Calculated properties

Q: What does DFT (PBE) give for a neutral In-site vacancy (VIn) (site 1 of 5) in AlIn5N6 (P3m1, no. 156) (36-atom simulation cell)?
A: The total spin moment m_s of the cell is 2.999 μB and the largest local spin magnetic moment μ_spin is 0.492 μB.

Q: What does PW91 give for neutral interstitial Pt (Pt_i) in ordered Pt2Ge1.5Si1.5 (P-6m2, no. 187) (relative to the pure elements, supercell of 30 atoms) (remark: doubtful: it includes the strain energy of another functional's geometry)?
A: The defect formation enthalpy ΔH_f is 1.5 eV.

Task: estimate the r2SCANh result for ordered W0.5Mo0.5Se2 (Pmmn, no. 59).
Answer: computed largest gap near E_F 1.493 eV and computed highest occupied to lowest unoccupied eigenvalue gap 1.493 eV
In the lab, W0.5Mo0.5Se2 (monolayer, P63/mmc) shows an optical gap of 1.65 eV (monolayer, 12 K, photoluminescence).

Task: estimate the PBE+D3(BJ) result for Hf2Se6Ti (P-3m1, no. 164) (remark: doubtful).
Answer: N(E) within ~0.4 eV of E_F 0.202 states/eV per atom

Task: estimate the PET-MAD-S 1.6 (machine-learned potential) result for the (100) surface of Ba3Ge2 (P43212) (9.4 Å film).
Answer: surface energy per unit area 0.6 J/m2

Task: estimate the HSE06@PBE result for ordered Ge0.5Si0.5O2 (100) (P-42_1m, no. 113) (4.4 Å thick).
Answer: computed E_g^dir 5.659 eV

Q: What does DFT (PBEsol) give for Cd substituting for In (site 6 of 6) in In3As2Sb (P1) (1 in 12)?
A: The energy of substitution is 0.6 eV.

Q: What does LDA (VWN)+SOC give for a sheet of 1T-TiSe2 (P-3m1) (2 layers)?
A: The N(E) within ~0.2 eV of E_F is 0.312 states/eV per atom.

Q: What does DFT (PBEsol) give for ordered FeSn0.5Si0.5 (P-6m2, no. 187)?
A: The heat of formation is -0.1 eV atom⁻¹.

Q: What does DFT (PBEsol) give for AlN2W (P3m1, no. 156)?
A: The heat of formation is -0.7 eV atom⁻¹.

Task: estimate the DFT-LDA result for OsNi3B4 (Pm).
Answer: N(E) within ~0.4 eV of E_F 0.370 states/eV per atom

Q: What does PET-OMat-S+D3(BJ) (machine-learned potential) give for InSe (R3m)?
A: The V/N is 29 Å³/atom.